DFT results

Compound	Space group	Case	Functional	Remark	Result	measured
Ni2Mo3O8	P63mc	-	vdW-DF2	-	net magnetic moment μ 0.31 μ_B/atom	-
SrHI3O9	P2_1/c	-	vdW-DF-cx	-	ΔEf -0.95 eV atom⁻¹	-
Ca4GdO(BO3)3	Cm	-	GGA-PBE	in its own antiferromagnetic order	net magnetic moment μ 0.00 μ_B/atom	-
C40 CrSi2	P6222	-	HSEsol	-	V/N 11.2 Å^3/atom	volume 12.02 Å³/atom (diffraction)
EuKSiS4	P2_1	-	vdW-DF-cx	-	a 6.479 Å; unit-cell edge length b 6.478 Å; length of lattice vector c 8.650 Å; angle between the a and c axes 108.33 degrees	-
distorted inverse spinel lithium copper vanadate	-	-	r2SCAN meta-GGA	-	a 5.638 Å; unit-cell edge length b 5.739 Å; length of lattice vector c 8.764 Å	a = 5.652, b = 5.81, c = 8.75 Å (diffraction, on the paper's own axes)
zinc tantalate	P4_2/mnm	-	r2SCANh	-	a 4.728 Å; length of lattice vector c 9.176 Å	-
neodymium(III) telluride	Pnma	-	r2SCAN meta-GGA	-	V/N 33.1 Å^3/atom	volume 31.72 Å³/atom (153 K, diffraction)
barium yttrium gallium telluride Ba2YGaTe5	Cmc2_1	based on the r²SCAN-rVV10 crystal structure	r2SCAN+rVV10 with independent particles and HSE06's gap, where absorption reaches 1 per μm	-	computed optical band gap energy 1.23 eV	band gap 1.08 eV (powder, diffuse reflectance)
antimony selenoiodide	Pnma	based on the r²SCAN-rVV10 crystal structure	HSE06 hybrid DFT	-	computed smallest valence-to-conduction band separation at the same k-point 2.05 eV	-
thallium lead iodide	Cmcm	based on the r²SCAN-rVV10 crystal structure	HSE06 with spin-orbit coupling	-	computed smallest valence-to-conduction band separation at the same k-point 1.97 eV	band gap 2.17 eV (single crystal, UV-vis-IR absorption spectroscopy)
B2 RhHo	-	-	rVV10	4f moments left out	net magnetic moment μ 0.00 μ_B/atom	-